Calculations on rhombohedral Ag₅AsBr₂ (R3̄m, No. 166) with DFT (PBEsol) yield a V/N of 22.2 Å^3/atom.

Calculations on monoclinic ScSb₃Se₃Te₃ (Cm, No. 8) with PBE+D3(BJ) yield a V/N of 28.5 Å^3/atom.

Calculations on orthorhombic YIn₂N₃ (Immm, No. 71) with PET-OMAD-S (machine-learned potential) yield a V/N of 13.2 Å^3/atom.

Measurements on FeS2 (Pnnm) find a volume of 13.61 Å³/atom (diffraction). Calculations on marcasite FeS₂ (Pnnm, No. 58) with DFT (r2SCAN) yield a V/N of 13.5 Å^3/atom.